Calculated properties

Crystal; Symmetry; experiment; Theory; Bulk modulus [GPa]
cubic ordered ZnTe0.25S0.75; P-43m; -; r2SCAN+rVV10; 71
Sc6CdTe2; Pnma; -; DFT-PBEsol; 71
trigonal Al2Mg2Se5; P-3m1; -; r2SCAN+rVV10; 40
D019 SnMg3; -; -; DFT (r2SCAN); 47
Cu2ZnSnTe2S2; C2; -; r2SCAN+rVV10; 66
orthorhombic SnCaSr; Pnma; -; DFT (r2SCAN); 32
rhombohedral Pd4Co3; R-3m; -; DFT-PBEsol; 214
monoclinic La3CS2; C2/m; -; DFT (r2SCAN); 87
cubic CoO; Fm-3m; bulk modulus 183.3 GPa (298 K, adiabatic); DFT (r2SCAN); 199
orthorhombic Lu2Li4O5; Cmmm; -; DFT (r2SCAN); 118
inverse spinel SnZn2O4; P4122; SnZn2O4 (inverse cubic spinel, Fd-3m): bulk modulus 150 GPa (300 K, high-pressure synchrotron powder XRD); DFT (r2SCAN); 165
monoclinic VLi2F5; C2/c; -; r2SCAN+U; 60